- hexagonal ordered W$_{0.75}$Mo$_{0.25}$Se$_2$ (P$\bar{6}$m2, hexagonal), (0001) biaxial strain, ε = -3%: PBE+D3(BJ) mean atomic volume 19 Å^3/atom
- tetragonal MnRuV$_2$ (P4/mmm, tetragonal): SevenNet-l3i5 (machine-learned potential) mean atomic volume 13 Å^3/atom
- trigonal ordered Ga$_{0.5}$Al$_{0.5}$P (P3m1, trigonal): DFT (PBE) mean atomic volume 21 Å^3/atom
- rhombohedral Al$_4$As$_2$NP (R3m, rhombohedral): DFT (PBEsol) mean atomic volume 19 Å^3/atom
- hexagonal In$_7$Sb (P$\bar{6}$m2, hexagonal): DFT (PBEsol) mean atomic volume 26 Å^3/atom
- zinc-blende AlP (F-43m), +0.75% biaxial strain in the (001) plane: GFN1-xTB (tight binding) mean atomic volume 22 Å^3/atom
- tetragonal CHfNTi (P4/mmm, tetragonal), (001) biaxial strain, ε = +2.25%: DFT (PBE) mean atomic volume 11 Å^3/atom
- hexagonal ordered Nb$_{0.5}$Ta$_{0.5}$N (P$\bar{6}$m2, hexagonal), P$\bar{6}$m2-ordered, unlike-pair fraction 62%: r2SCAN meta-GGA mean atomic volume 11 Å^3/atom
- orthorhombic Cu$_5$Fe$_3$ (Pmm2, orthorhombic): MACE-MPA-0 (machine-learned potential) mean atomic volume 12 Å^3/atom
- orthorhombic BiHf$_2$KO$_6$ (Pmm2, orthorhombic), -1.5% [010] uniaxial strain: SevenNet-0 (machine-learned potential) mean atomic volume 14 Å^3/atom
- bcc Fe (Im-3m): DFT (PBE) mean atomic volume 11 Å^3/atom; vs observed: volume 11.64 Å³/atom (10 K, diffraction)
- monoclinic ordered Hf$_{0.5}$Ti$_{0.5}$O$_2$ (P2$_1$/m, monoclinic): DFT (PBE) mean atomic volume 12 Å^3/atom